DFT results

| Crystal | Symmetry | System | experimental value | Method | Result |
|---|---|---|---|---|---|
| B2 NiGa | Pm-3m | - | - | GGA-PBEsol | intrinsic resistivity at 300 K 11.0 μΩ-cm |
| Pt | Fm-3m | +1.2% shear strain between [110] and [001] | unstrained Pt (Fm-3m): plasma energy = 6.6 eV (300 K, infrared Drude fit) | GGA-PBEsol | DOS within ~0.2 eV of E$_F$ 1.778 states/eV per atom; Fermi-surface average of v$_F$ 4.305 10⁵ m/s; isotropically averaged Drude plasma energy 8.895 eV; ⟨ρλ⟩ (orientational average) 3.471 10⁻¹⁶ Ω m²; E$_{strained}$ − E$_{unstrained}$ 0.484 meV atom⁻¹; shear stress σ$_s$ 0.939 GPa |
| zinc-blende ZnO | - | - | ZnO (P63mc): volume = 11.90 Å³/atom (293 K, diffraction) | PET-MAD-S 1.6+D3(BJ) (machine-learned potential) | average volume per atom 11.7 Å³/atom |
| TiWRuNi | F-43m | - | - | PET-OMat-S (machine-learned potential) | average volume per atom 14.3 Å³/atom |
| Ge1 Ru2 Si1 | P4/mmm | - | - | r²SCAN | ΔE$_f$ -0.42 eV atom⁻¹ |
| SnP$_3$ (tin triphosphide) | R$\bar{3}$m | - | - | LDA (VWN) | computed bandgap energy 0.00 eV |
| Hf1 N2 Ta1 | P$\bar{6}$m2 | - | - | GGA-PBEsol | DOS within ~0.2 eV of E$_F$ 0.321 states/eV per atom; Fermi-surface average of v$_F$ 4.999 10⁵ m/s; isotropically averaged Drude plasma energy 4.537 eV; Drude ħω_p (ab-plane component) 3.693 eV; unscreened plasma frequency along c 5.871 eV; ⟨ρλ⟩ (orientational average) 12.98 10⁻¹⁶ Ω m² |
| Al1 K1 Si1 | F$\bar{4}$3m | - | - | GGA-PBEsol | lowest optical-branch frequency at the BZ center (negative for an imaginary mode) 225.8 cm-1 |